Simulation summary

tetragonal FeNiPt$_{2}$ in P4/mmm, no. 123, -2.25% uniaxial strain along [001] by MACE-MPA-0 (machine-learned potential) → volume 13.7 Å³/atom
CsCl-type RhSc by PET-OMAD-S (machine-learned potential) → volume 16.1 Å³/atom; vs experimental value: volume 16.45 Å³/atom (diffraction)
rhombohedral Ga$_{5}$N$_{2}$PSb$_{2}$ in R3m, no. 160 by GGA-PBEsol → volume 19.3 Å³/atom
tetragonal NbSi$_{2}$Ti$_{2}$ in P4/mbm, no. 127, +1.5% uniaxial strain along [110] by GGA-PBEsol → volume 15.1 Å³/atom
monoclinic AuGa$_{2}$Mg$_{4}$Pt$_{3}$ in C2, no. 5 by HSE → volume 17.8 Å³/atom
tetragonal TaTe$_{4}$ in P4/mcc, no. 124, +1.6% uniaxial strain along [001] by PET-OMAD-S (machine-learned potential) → volume 29.2 Å³/atom; vs experimental value: unstrained TaTe4 (P4cc): volume 28.89 Å³/atom (diffraction)
monoclinic C$_{3}$IN in P2$_{1}$/m, no. 11 by HSE06+D3 → volume 23.1 Å³/atom
Na4AuI2Cl in P2/m by r²SCAN → volume 29.0 Å³/atom
monoclinic CdGeNa$_{2}$Se$_{2}$Te$_{2}$ in C2, no. 5 by optPBE-vdW → volume 29.2 Å³/atom
monoclinic ordered BaSi$_{0.5}$Ge$_{0.5}$O$_{3}$ in P2$_{1}$, no. 4 by r²SCAN → volume 16.6 Å³/atom
cubic GeNi in P2$_{1}$3, no. 198 by vdW-DF-cx → volume 12.9 Å³/atom; vs experimental value: GeNi (Pnma): volume 13.40 Å³/atom (diffraction)
Ga2AlP2Sb in Imm2 by r²SCAN → volume 23.0 Å³/atom